## tetragonal CaPt$_{2}$P$_{2}$ (space group I4/mmm)
LDA results
volume: 16.3 Å^3/atom

## NaBr (space group Pm-3m), on the lattice of NaCl
PBEsol results
electron effective mass m*: 0.27 m0

## InGa3N2As2 (space group Pm)
WC results
calculated energy gap: 0.00 eV

## FeSi-type RuGe, (111) biaxial strain, ε = -1%
SevenNet-0 (machine-learned potential) results
volume: 14.6 Å^3/atom

## t-ZrO$_{2}$, (110) biaxial strain, ε = -3%
PBE results
frequency of the lowest Γ-point optical mode (negative values denote imaginary frequencies): 122.7 cm^-1
mean clamped-ion dielectric constant: 5.568
polarization-averaged long-wavelength refractive index: 2.360
experiment: ZrO2 (tetragonal, P42/nmc): refractive index = 2.05 (film, visible region, approximate); unstrained ZrO2 (tetragonal, P42/nmc): electronic permittivity = 4.9 (orientation average)

## tetragonal ordered W$_{0.75}$Mo$_{0.25}$O$_{3}$ (space group P4)
PBE results
calculated direct gap E$_{g}$,dir: 0.666 eV

## perovskite KCoF3 (space group Pm-3m)
PBEsol results
maximum spin magnetic moment on a single atom: 2.524 μ_B
experiment: ordered moment = 3.3 μB (perovskite, for Co)

## monoclinic HfPtS$_{2}$Se$_{2}$ (space group Pm)
r2SCAN+rVV10 results
remark: without LO-TO splitting
highest Γ-point phonon frequency: 332 cm^-1

## hexagonal Na$_{3}$P (space group P6$_{3}$/mmc)
MACE-MPA-0+D3(BJ) (machine-learned potential) results
volume: 22.2 Å^3/atom
experiment: volume = 23.32 Å³/atom (165 K, diffraction)

## hexagonal MoReS$_{4}$ (space group P$\bar{6}$m2)
PBE+D3(BJ) results
density: 6.676 g/cm3
mean nearest-neighbor separation: 2.398 Å
unit-cell edge length a: 3.142 Å
unit-cell edge length c: 11.94 Å
mean bond length between the S site and its 3 nearest neighbours: 2.398 Å

## orthorhombic RbCeOSe (space group Pmm2), (001) biaxial strain, ε = +3.6%
HSEsol results
net magnetization: 0.25 μB per atom

## hexagonal AlBNAs (space group P$\bar{6}$m2)
PBE+D3(BJ) results
electron effective mass m*: 0.15 m0

## monoclinic HfMoTe$_{4}$ (space group Pm)
PBE results
DOS within ~0.4 eV of E$_{F}$: 0.426 states/eV per atom

## BN, two-dimensional crystal, uniaxially strained by -1.2% along a shortest lattice vector
Tersoff (force field) results
remark: without LO-TO splitting
highest Γ-point phonon frequency: 1706 cm^-1

## tetragonal Pb$_{2}$CuCdO$_{4}$ (space group P4/mmm), pressurized to 1.5 GPa
LDA results
volume: 15.4 Å^3/atom

## γ-Ge3N4 (space group Fd-3m)
PBE results
ΔE relative to I$\bar{4}$3d: 39.17 meV atom⁻¹

## Pd3Li (space group Pm-3m)
revPBE results
frequency of the lowest Γ-point optical mode (negative values denote imaginary frequencies): 128.9 cm^-1

## tetragonal Ba$_{2}$SrTi$_{3}$O$_{9}$ (space group P4mm), ε$_{biax}$ = +2.4% in the (001) plane, all other strains zero
PET-OMAD-S (machine-learned potential) results
strain energy: 16.65 meV atom⁻¹
average in-plane stress (tensile positive): 8.415 GPa

## hexagonal CoS (space group P6$_{3}$/mmc), pressurized to 2 GPa
PBEsol results
volume: 11.8 Å^3/atom
experiment: CoS (P63/mmc) at ambient pressure: volume = 12.66 Å³/atom (diffraction)

## trigonal ordered Ga$_{0.5}$Al$_{0.5}$P (space group P3m1), pressurized to 0.5 GPa
PBE results
remark: without LO-TO splitting
highest Γ-point phonon frequency: 428 cm^-1

## tetragonal CuNb$_{2}$MoCo$_{8}$ (space group P$\bar{4}$m2)
MACE-MPA-0 (machine-learned potential) results
remark: without LO-TO splitting
highest Γ-point phonon frequency: 308 cm^-1

## Ca4AsNbS8 (space group C2/m)
PBE results
frequency of the lowest Γ-point optical mode (negative values denote imaginary frequencies): -216.4 cm^-1

## Co2Si (space group Fm-3m), spins alternating (001) planes
PBE results
unit-cell edge length a: 5.270 Å
density: 6.625 g/cm3
mean nearest-neighbor separation: 2.282 Å
experiment: Co2Si (C37, Pnma): density = 7.28 g/cm³

## tetragonal ordered MgS$_{0.5}$Se$_{0.5}$ (space group P4/mmm), uniaxial strain ∥ [110]: -0.75%
MACE-MPA-0 (machine-learned potential) results
volume: 19.2 Å^3/atom